PET-OMAD-S (machine-learned potential) gives AsLa2O8P (I-4) (+1% uniaxial deformation along [100]) (remark: doubtful: the cells may differ in a second way, such as a distortion that only some of them made, so their differences needn't come from the stated change) a volume per atom of 13.2 Å³/atom.
rVV10 predicts that BSbSe (R-3m) ((0001) plane strained biaxially by +1.5%) has a volume per atom of 20.3 Å³/atom.
DFT-r2SCAN predicts that Ni3PdPt4Bi8 (P-3m1) has a volume per atom of 21.6 Å³/atom.
rVV10 gives rhombohedral YOF (R-3m) a volume per atom of 13.4 Å³/atom. When it is measured, the volume is 13.10 Å³/atom (diffraction).
DFT-r2SCAN gives AsBCaO5 (P3121) a volume per atom of 11.6 Å³/atom.
DFT (LDA) gives HfMnCoPt (Pmmm) a volume per atom of 13.8 Å³/atom.
MS1 predicts that Fe5Ge (P4/mmm) has a volume per atom of 11.8 Å³/atom.
DFT (LDA) predicts that F6NO2P (C2/m) (under 0.5 GPa pressure) has a volume per atom of 9.7 Å³/atom.
DFT-r2SCAN gives scheelite-type LuO4V (+1% uniaxial deformation along [110]) a volume per atom of 11.4 Å³/atom. Experiment gives unstrained LuO4V (I41/amd) a volume of 12.80 Å³/atom (298 K, diffraction).
PET-OMat-S (machine-learned potential) predicts that CoRu2W (R-3m) has a volume per atom of 13.9 Å³/atom.
DFT-r2SCAN predicts that Fe3NiZr2 (R-3m) (remark: not the ground state) has a volume per atom of 14.7 Å³/atom.
PET-OMat-S (machine-learned potential) predicts that CuGaHg2Se4 (Fmm2) has a volume per atom of 26.4 Å³/atom.
HSE12s gives Hf11Mo (Immm) a volume per atom of 22.3 Å³/atom.
DFT-PBEsol predicts that AlBa4Ga3Mg4 (I4mm) has a volume per atom of 29.6 Å³/atom.
PET-MAD-S 1.6 (machine-learned potential) gives Nb5W2 (R-3m) a volume per atom of 17.5 Å³/atom.
DFT-r2SCAN gives FeGa3 (P42/mnm) a volume per atom of 15.5 Å³/atom. Measurements on FeGa3 (P42/mnm) find a volume of 16.07 Å³/atom (diffraction).
r2SCAN+D3(BJ)+SOC gives C3H3BrN2S3 (P21/m) a volume per atom of 16.3 Å³/atom.
PET-OMAD-S+D3(BJ) (machine-learned potential) gives O4SbV (I41/a) a volume per atom of 11.7 Å³/atom.
DFT-HSE06 predicts that O8P2SnSr (C2/m) has a volume per atom of 13.5 Å³/atom. In experiments on O8P2SnSr (C2/c), the volume is 13.23 Å³/atom (293 K, diffraction).
optPBE-vdW gives BInLi2S4 (I-4) a volume per atom of 19.2 Å³/atom.
HSE06+D3 gives SiH4 (I-43m) (-1.6% biaxial strain in the (111) plane) (remark: doubtful: two programs disagree under rVV10) a volume per atom of 13.7 Å³/atom.
DFT-r2SCAN predicts that SiZr2 (I4/mcm) (+1.5% uniaxial deformation along [001]) has a volume per atom of 19.5 Å³/atom. In the lab, unstrained SiZr2 (I4/mcm) shows a volume of 19.39 Å³/atom (diffraction).
r2SCAN+SOC gives Li2N2Ti (P-3m1) a volume per atom of 8.7 Å³/atom.
SevenNet-0 (machine-learned potential) predicts that FSeY (P63/mmc) has a volume per atom of 21.8 Å³/atom. When FSeY (Pnma) is measured, the volume is 21.28 Å³/atom (diffraction).
DFT-HSE06 predicts that BeCd5S3Te3 (Cm) has a volume per atom of 27.7 Å³/atom.
MACE-MPA-0 (machine-learned potential) predicts that MgO2Zn (I-42d) ((001) plane strained biaxially by +1.5%) has a volume per atom of 12.4 Å³/atom.
DFT-PBEsol predicts that NbGe2 (I4/mmm) has a volume per atom of 15.9 Å³/atom.
DFT-r2SCAN gives C5CrMo2W2 (Amm2) ((001) plane strained biaxially by -3%) a volume per atom of 9.6 Å³/atom.
r2SCAN+D3(BJ) predicts that AsCl5 (P21/c) has a volume per atom of 26.6 Å³/atom.
DFT-PBEsol predicts that As2In4Sr (C2/m) has a volume per atom of 26.0 Å³/atom.
DFT-PBEsol predicts that P2Pb3Se6 (P-3) has a volume per atom of 27.8 Å³/atom.
PET-OMAD-S (machine-learned potential) gives Ge7Si (P-4m2) (+1% uniaxial strain along [100]) a volume per atom of 22.5 Å³/atom.